Simulation summary

## orthorhombic YFeO3 [Pnma]
r²SCAN0 results
calculated least direct gap: 5.14 eV
observed: band gap = 2.6 eV (n-type)

## rock salt rubidium fluoride
vdW-DF2 results
isotropic shear modulus: 15.0 GPa
isotropic Young's modulus: 38.4 GPa
isotropic Poisson's ratio: 0.278
elastic constant C11: 63.1 GPa
elastic constant C12: 11.8 GPa
elastic constant C13: 11.8 GPa
observed: shear modulus = 12.7 GPa (single crystal, Voigt-Reuss-Hill average of single-crystal constants), Young's modulus = 33.35 GPa (NaCl structure, polycrystal, 298 K, Voigt-Reuss-Hill average of single-crystal constants, from single-crystal elastic constants), Poisson's ratio = 0.276 (298.15 K), C11 = 57 GPa (rock salt, single crystal), C12 = 14 GPa (NaCl type, single crystal, 298 K)

## rubidium hexaiodotellurate(IV) [Fm-3m, No. 225], structure from r2SCAN with the rVV10 vdW correction
G0W0@r²SCAN results
calculated band gap: 2.20 eV
observed: Rb2TeI6 (P4/mnc): optical gap = 1.43 eV (optical)

## YBCO-124 (Ba2YCu4O8)
vdW-DF2, Reuss's bound, as under hydrostatic pressure results
bulk modulus: 87 GPa
observed: bulk modulus = 106 GPa (Birch equation fit to low-pressure data, with B'=39, neutron diffraction under pressure)

## chalcopyrite manganese germanium diarsenide, geometry: r2SCAN
HISS results
calculated band gap: 1.92 eV

## stibnite (diantimony trisulfide)
rev-vdW-DF2, Reuss's bound, as under hydrostatic pressure results
bulk modulus: 27 GPa
observed: bulk modulus = 26.9 GPa

## RhSb3 [Im-3]
r²SCAN0 results
calculated least direct gap: 0.91 eV

## α-zirconium [P63/mmc, No. 194]
HSEsol results
volume: 22.9 Å³ per atom
observed: volume = 23.28 Å³/atom (diffraction)

## intermetallic CeIr2 [Fd-3m, No. 227]
r²SCAN+rVV10 results
volume: 18.0 Å³ per atom

## chalcopyrite cadmium germanium diarsenide, structure from r2SCAN with the rVV10 vdW correction
B3LYP results
calculated band gap: 0.63 eV
observed: band gap = 0.57 eV

## tetragonal zirconium(IV) oxide
r²SCAN+rVV10 results
static permittivity: 48.2
observed: static permittivity = 26 (tetragonal, ceramic, 298 K, at 100 kHz)

## intermetallic Ti2Ga [P63/mmc, No. 194]
revPBE results
energy of formation: -0.39 eV per atom
observed: formation enthalpy = -117 kJ/mol (give or take 0.015, by high-temperature direct synthesis calorimetry)

## CsPbI2Br [Pnma, No. 62]
vdW-DF2 results
lattice constant a: 9.355 Å
lattice constant b: 11.996 Å
lattice constant c: 8.751 Å

## HoB2 [P6/mmm]
PBE results
lattice constant a: 3.281 Å
lattice constant c: 3.835 Å
observed: a = 3.273 Å (AlB2 type)

## B2 GdRh
PET-OMat (a learned potential that was trained on PBE), at its own relaxed structure and not DFT's results
volume: 20.8 Å³ per atom
observed: volume = 20.27 Å³/atom (diffraction)

## Pb2NbO2(SeO3)2Cl [P21, No. 4], geometry: r2SCAN
an optimally tuned hybrid with spin-orbit coupling results
calculated least direct gap: 4.31 eV

## ZrW2O8 [P213], on the r2SCAN structure
PBE0 results
calculated least direct gap: 6.04 eV
observed: band gap = 4.0 eV

## Nb3Ir [Pm-3n]
PBE results
longitudinal speed of sound: 5.63 km/s
transverse speed of sound: 3.01 km/s
Debye temperature: 384 K
observed: Debye temperature = 409 K (A15)

## rock salt lanthanum monotelluride [Fm-3m, No. 225]
r²SCAN+D3 results
bulk modulus: 61 GPa
observed: bulk modulus = 60.6 GPa

## chromous fluoride [P21/c, No. 14]
PBE results
volume: 14.0 Å³ per atom
observed: volume = 12.96 Å³/atom (diffraction)

## greenockite (cadmium monosulfide)
B3LYP results
remark: of the electrons alone, at long wavelengths
refractive index: 2.29
birefringence: 0.0155
observed: refractive index = 2.5 (average index), size of the birefringence = 0.018 (single crystal, at 650 nm)

## blue vitriol (CuSO4·5H2O)
revPBE results
remark: it relaxed far from the starting structure
energy of formation: -0.92 eV per atom
observed: formation enthalpy = -544.45 kcal/mol for CuSO4(H2O)5 (chalcanthite, 298 K)

## FeSb2O4 [P42/mbc]
PBE+D3 results
remark: D3 may have made this false
calculated least direct gap: 0.37 eV

## Bi2WO6 [Pca21]
BEEF-vdW results
energy of formation: -1.73 eV per atom
observed: formation enthalpy = -1441 kJ/mol (oxide-melt solution calorimetry)